Simulation summary

palladium (Pd) (space group Fm-3m) / LDA (VWN) / isotropically averaged Drude plasma energy: 7.497 eV / ρ0λ averaged over transport directions: 4.030 10⁻¹⁶ Ω m² [measured: plasma energy 6.5 eV (crystalline, Drude range up to 0.16 eV, damping 0.16 eV, optical)]
fcc lead / LAK / isotropically averaged Drude plasma energy: 8.365 eV / ρ0λ averaged over transport directions: 9.313 10⁻¹⁶ Ω m² [measured: plasma energy 7.36 eV (from a Drude fit to permittivity)]